Simulation summary

Calculations on PbMgLi$_2$ [P6$_3$/mmc, #194] ((10$\bar{1}$0) biaxial strain, ε = -1.2%) with HSE06 hybrid DFT yield a calculated band gap E$_g$ of 0.00 eV.
In experiments on MgGeO3 (Pbca), the optical gap is 5.68 eV (polycrystal, 295 K, diffuse reflectance). Calculations on ilmenite-type MgGeO$_3$ with DFT (PBEsol) yield a calculated band gap E$_g$ of 3.92 eV.
With DFT (PBE), we obtain for Al$_4$Cu$_2$Ni$_3$Pt [P3m1, #156] ((10$\bar{1}$0) biaxial strain, ε = +1%) a calculated band gap E$_g$ of 0.00 eV.
Experimentally, Se (P3121) at ambient pressure has a band gap of 1.79 eV. Calculations on Se [C2/m, #12] (6 GPa) with DFT (PBE) yield a calculated band gap E$_g$ of 0.00 eV.
With HSE06@PBE, we obtain for SnC$_7$ [P$\bar{4}$3m, #215] a calculated band gap E$_g$ of 2.41 eV.
Calculations on Sb$_2$Se$_2$Te [R$\bar{3}$m, #166] with r2SCAN+rVV10 yield a calculated band gap E$_g$ of 0.55 eV.
With PBEsol+D3, we obtain for InGaPAs [P3m1] a calculated band gap E$_g$ of 0.00 eV.
With PBE0, we obtain for ordered HgSe$_{0.5}$Te$_{0.5}$ [P3m1, #156] (remark: doubtful: the k-mesh, or the interpolation on it, may be too coarse) a calculated band gap E$_g$ of 0.61 eV.
Calculations on HgMg$_2$SeTe$_2$ [I$\bar{4}$m2, #119] ((001) plane strained biaxially by +3.6%, remaining dimensions unchanged) with HSE06@PBE yield a calculated band gap E$_g$ of 1.41 eV.
In the lab, HfSe2 (P-3m1) shows a band gap of 1.13 eV (CdI2 type, indirect, optical absorption). With DFT-LDA, we obtain for CdI2-type HfSe$_2$ a calculated band gap E$_g$ of 0.17 eV.
In experiments on TiMgO3 (geikielite, R-3), the band gap is 3.7 eV. With GW (G0W0 from PBE), we obtain for TiMgO$_3$ [P4mm, #99] a calculated band gap E$_g$ of 4.52 eV.
Calculations on ScGe$_2$SbTe$_5$ [P3m1, #156] with DFT-LDA yield a calculated band gap E$_g$ of 0.42 eV.
When unstrained PbS0.5Se0.5 (alloy, Fm-3m) is measured, the band gap is 0.33 eV (300 K). With rVV10, we obtain for ordered PbS$_{0.5}$Se$_{0.5}$ [P4/nmm, #129] (+1.5% shear, axes [100] and [001]) a calculated band gap E$_g$ of 0.27 eV.
Experimentally, unstrained HfO2 (monoclinic, P21/c) has a band gap of 5.7 eV. With HSE06@PBE, we obtain for t-HfO$_2$ ((110) biaxial strain, ε = +2%) a calculated band gap E$_g$ of 6.44 eV.
With optB88-vdW, we obtain for NaCsSeO$_4$ [P$\bar{3}$m1, #164] a calculated band gap E$_g$ of 3.51 eV.
With r2SCAN meta-GGA, we obtain for Hg4Se3S [P-43m] a calculated band gap E$_g$ of 0.00 eV.